First-principles data

Al3Ga2InSb6 (P3m1), -1% biaxial strain in the (11-20) plane | AM05 | volume per atom 30 Å3/atom
Ta2TiSi2C5 (P3m1) | r²SCAN | volume per atom 12 Å3/atom
Al2In2N3As (C2) | r²SCAN | volume per atom 15 Å3/atom
PtHfS4 (P-3m1), +1% biaxial strain in the (0001) plane | r²SCAN+D3(BJ) | volume per atom 21 Å3/atom
Ta2SrS5O (Cm), +1% uniaxial strain along [001] | r²SCAN | volume per atom 22 Å3/atom
AlCd2AgS4 (I-42m) | vdW-DF3-opt1 | volume per atom 23 Å3/atom
orthorhombic magnesium silicon nitride (Pna21), +2.4% uniaxial strain along [100] | MACE-MPA-0 (machine-learned potential) | volume per atom 11 Å3/atom
Sr4SiGeO8 (F222) | HSE06 | volume per atom 16 Å3/atom
PdCoHf2Ge2 (P3m1) | r²SCAN-L | volume per atom 16 Å3/atom
CoBi2O6 (P-31m), +0.8% uniaxial strain along [0001] | HSE06 | volume per atom 13 Å3/atom
Ni5Nb (F-43m), at 6 GPa | OFR2 | volume per atom 11 Å3/atom
gallium monoxide (GaO) (P63mc) | WC | volume per atom 14 Å3/atom
vanadium monoxide (VO) (P4/nmm) | GGA-PBEsol | volume per atom 9 Å3/atom; vs expt.: VO (Fm-3m): volume = 8.74 Å³/atom (diffraction)
CdSnGe2P4 (I-4) | PET-OMat-S (machine-learned potential) | volume per atom 24 Å3/atom
CaAuCsTe2 (Cmme) | SevenNet-0 (machine-learned potential) | volume per atom 42 Å3/atom
Ge5Si (P3m1) | GGA-PBEsol | volume per atom 22 Å3/atom
Cu2NiPt (I4/mmm) | r²SCAN+rVV10 | volume per atom 12 Å3/atom
Ga3In3S3Te2Se (P31m) | rVV10 | volume per atom 28 Å3/atom
Y2SeS (R3m) | MACE-MPA-0 (machine-learned potential) | volume per atom 23 Å3/atom
SnZrPb2O7 (C2) | GGA-PBEsol | volume per atom 14 Å3/atom
AlInCu2Pt2Ti2 (P-4m2) | rMS-RPBEl | volume per atom 15 Å3/atom
InY3Mg2 (P-3m1) | HSE06 | volume per atom 27 Å3/atom
Ni4InSn7 (Amm2) | GGA-PBEsol | volume per atom 18 Å3/atom
LiCd9 (P4/mmm) | r²SCAN+SOC | volume per atom 21 Å3/atom